compound, symmetry, case, functional, remark, result, experimental value
HfTa2B4, Immm, (015) surface, r2SCAN, -, surface energy 3.31 J/m2, -
Y5Pd2, C2/c, -, r2SCAN, -, calculated band gap 0.00 eV, -
orthorhombic neodymium orthoferrite, Pnma, -, r2SCAN+U+rVV10, -, volume 11.8 Å³/atom, "volume 11.82 Å³/atom (293 K, diffraction)"
Hf20Ag3BeSn12, P-31m, -, r2SCAN, -, formation energy -0.38 eV/atom, -
Ga3SiCN3, Pmn21, -, HSE06, -, calculated band gap 3.45 eV, -
orthorhombic SrCuScTe3 (001), Cmcm, -, r2SCAN, -, surface energy 0.41 J/m2, -
cubic nickel disilicide, Fm-3m, -, revTPSS, -, formation energy -0.43 eV/atom, formation enthalpy -20.85 kcal/mol (298 K)
cubic Lu3SnO, Pm-3m, -, r2SCAN, -, bulk modulus 91 GPa, -
monoclinic Zr2FeSi2 (20-1), C2/m, -, r2SCAN, -, adsorption energy of whole H2O in r2SCAN -0.96 eV, -
Cu2CdSiTeSe3, Cm, -, DD-r2SCANH with spin-orbit coupling, -, calculated band gap 1.27 eV, -
cubic Zr2IrZn, Fm-3m, -, r2SCAN, -, density 10.07 g/cm³; energy above competing phases 133 meV/atom; cohesive energy 5.55 eV/atom; states at Fermi level 0.86 per eV per atom, -
monoclinic Ga2Ge2O7, P21/c, -, HSE06, -, calculated band gap 4.52 eV, -
V6OsSi, Pm-3, -, r2SCAN, -, density 8.28 g/cm³; energy above competing phases 28 meV/atom; cohesive energy 5.54 eV/atom; states at Fermi level 0.72 per eV per atom, -
monoclinic aluminum vanadate, C2/m, element: O, r2SCAN+U, -, energy of a vacancy of O in a face 3.14 eV, -
orthorhombic Sm3Cu2Ga3, Cmcm, -, r2SCAN, 4f moments left out, magnetic moment 0.00 μB/atom, -
LaBiO3, R3c, interstitial H, "r2SCAN, against HSE06's band edges", -, "defect's donor level, below the conduction-band bottom 1.46 eV; defect's deepest level, from the nearer band edge 1.46 eV; defect's acceptor level, above the valence-band top 2.93 eV; formation energy of interstitial H⁺ at the valence-band top -1.34 eV", -
monoclinic Cd31MnO16Te16, C2, -, r2SCAN, -, volume 23.7 Å³/atom, -
tetragonal AgBe4Cd3Sn8P16, I-4, -, r2SCAN, -, magnetic moment 0.00 μB/atom, -
orthorhombic Ag2SiTeS2, Imm2, -, r2SCAN+rVV10, -, bulk modulus 58 GPa, -
Li4OBr2, I4/mmm, -, r2SCAN+D4, -, bulk modulus 36 GPa, -
Sc2Te5O13, P-1, -, r2SCAN+D4, -, volume 14.1 Å³/atom, -
β-lithium phosphate, -, -, r2SCAN, -, magnetic moment 0.00 μB/atom, -
Mg4CdSe5, Cmc21, -, r2SCAN+rVV10, -, formation energy -1.31 eV/atom, -
tetragonal SrV4O9, P4/n, -, HSE06, -, magnetic moment 0.00 μB/atom, -